According to PET-MAD-S 1.6 (machine-learned potential), BaZnSi2N4 (space group I-4) (remark: without LO-TO splitting) has a top optical phonon of 933 cm-1.
According to PET-MAD-S 1.6 (machine-learned potential), KTl<sub>2</sub>NbSe<sub>4</sub> (space group I-42m, #121) (remark: without LO-TO splitting) has a top optical phonon of 307 cm-1.
At the rVV10 level, ZrPtSe<sub>3</sub>Te (space group P3m1, #156) (remark: without LO-TO splitting) shows a top optical phonon of 234 cm-1.
According to EAM (force field), Ta<sub>2</sub>Mo (space group P4/nmm, #129) (remark: without LO-TO splitting) has a top optical phonon of 194 cm-1.
According to HISS, gamma-magnesium orthogermanate (+3% uniaxial strain along [001]) (remark: without LO-TO splitting) has a top optical phonon of 806 cm-1. Experiment gives unstrained Mg2GeO4 (Fd-3m) a highest zone-centre phonon of 777 cm⁻¹ (powder, Raman).
At the PET-MAD-S 1.6+D3(BJ) (machine-learned potential) level, HgGaBr<sub>4</sub> (space group P-1, #2) (remark: without LO-TO splitting) shows a top optical phonon of 291 cm-1.
At the DFT-PBEsol level, Ag<sub>2</sub>Pb<sub>2</sub>S<sub>3</sub> (space group C2/m, #12) (on the lattice of Na2Pb2S3) (remark: without LO-TO splitting) shows a top optical phonon of 231 cm-1.
According to DFT-PBEsol, Ba<sub>4</sub>Se<sub>3</sub>Te (space group I4/mmm, #139) (remark: without LO-TO splitting) has a top optical phonon of 133 cm-1.